DFT results

HfN2NbZr [R3m] by PET-OMAD-S (machine-learned potential) → lowest zone-centre optic mode frequency (negative when imaginary) 90.63 cm⁻¹
HfTa2Nb3N6 [P-6m2] by r2SCAN → E_form -1.4 eV/atom
S (sulfur) [Cmcm] by r2SCAN+D3(BJ) (remark: without LO-TO splitting) → highest-frequency Γ mode without LO–TO splitting 746 cm⁻¹ [experiment: S (orthorhombic (rhombic), Fddd): highest zone-centre phonon = 473 cm⁻¹ (polycrystal, 300 K, Raman-active Ag internal mode, Raman scattering)]
Al5CuLa [P4/mmm] by PET-OMAD-S (machine-learned potential) → G_VRH 36.86 GPa, E_Hill 95.11 GPa, C11 129.4 GPa, C12 41.99 GPa, C13 53.78 GPa, C33 121.5 GPa
ZrSe3 [P21/m] by LDA → D(E) averaged from about 0.4 eV below to about 0.4 eV above E_F 0.182 states/eV per atom
BeSeTe3Zn3 [Amm2] by mBEEF → computed band gap E_g 1.7 eV
NScTi2 [Cmmm] by PBEsol → incompressibility 125 GPa
hexagonal barium bromide, -3% [1-100] uniaxial strain by PBEsol → cell volume per atom 32 A^3/atom [experiment: unstrained BaBr2 (Pnma): volume = 33.90 Å³/atom (diffraction)]
At4La4Se3Te [Cm] by HSE06+D3(BJ) → lowest zone-centre optic mode frequency (negative when imaginary) 36.59 cm⁻¹
defect chalcopyrite manganese gallium selenide, under biaxial strain of -3.6% in the (001) plane, other dimensions fixed by r2SCAN → magnetization M 0.7 μB/atom
Pd3In [Pm-3m], +1% uniaxial strain along [001] by LDA → cell volume per atom 15 A^3/atom
Co3N (tricobalt nitride) [P6_322], (11-20) biaxial strain, ε = -2.25% by AM05 → magnetization M 0.6 μB/atom
BiNa2O6Ta [R3] by DD-RSH-CAM → computed smallest valence-to-conduction band gap at the same k-point 4.326 eV
GeNi2Pd2Si [P4mm] by LDA → computed band gap E_g 0.0 eV
As4BeSn2Zn [I-4] by BEEF-vdW (remark: doubtful: the gap is so narrow that the bands may be inverted) → orientationally averaged effective hole mass (harmonic average) 0.050 m_0
CaMg2Au3 [P4/mmm] by WC (remark: doubtful: it includes the strain energy of another functional's geometry) → E_form -0.7 eV/atom
FrGe2F5 [I4/mmm] by PET-MAD-S 1.6 (machine-learned potential) → cell volume per atom 18 A^3/atom
CdCN2 (cadmium cyanamide) [R-3m], (11-20) biaxial strain, ε = +3% by revPBE0 → computed smallest valence-to-conduction band gap at the same k-point 4.343 eV
In2N6Sc3Y [P3m1] by LDA (remark: doubtful: it includes the strain energy of another functional's geometry) → E_form -1.7 eV/atom
Cu2Ta3TiV2 [Pmm2] by r2SCAN → cell volume per atom 15 A^3/atom
MgSnZn [P6_3/mmc] by optB88-vdW → E_form 0.0 eV/atom
AlAsB3Sb3 [R3m] by HSEsol → D(E) averaged from about 0.2 eV below to about 0.2 eV above E_F 0.117 states/eV per atom
Al2BInP4 [P3m1] by HSE06 (remark: doubtful: it includes the strain energy of another functional's geometry) → E_form -0.3 eV/atom
ScVO4 [P2/c], -2.4% uniaxial strain along [010] by r2SCAN → lowest zone-centre optic mode frequency (negative when imaginary) 126.4 cm⁻¹, ⟨ε_∞⟩ 6.092, long-wavelength refractive index n_∞ averaged over polarisation directions 2.468
SrAg2GaSi [I4mm] by SevenNet-0 (machine-learned potential) → cell volume per atom 22 A^3/atom
Au3Mn4Rh [I4/mmm] by PBEsol+SOC (remark: not the ground state) → D(E) averaged from about 0.2 eV below to about 0.2 eV above E_F 0.704 states/eV per atom, largest single-site spin moment (m_max) 3.729 μ_B, largest absolute orbital contribution to an atom's magnetic moment 0.043 μ_B
ordered Sc0.5Al0.5N [P4/mmm], under 4.5 GPa by r2SCAN → cell volume per atom 10 A^3/atom
Pt2SrZr [P4/mmm] by HSE06 → E_form -1.0 eV/atom
YZn2Zr [P4/mmm] by LDA → D(E) averaged from about 0.4 eV below to about 0.4 eV above E_F 0.802 states/eV per atom
SrZrN2 [P4/nmm] by CHGNet 0.3.0+D3(BJ) (machine-learned potential) → cell volume per atom 17 A^3/atom
ordered Hg0.25Zn0.75Se [R3m] by PBEsol → E_form -0.5 eV/atom
Al4As4CdSe [R3m] by TASK → computed smallest valence-to-conduction band gap at the same k-point 3.038 eV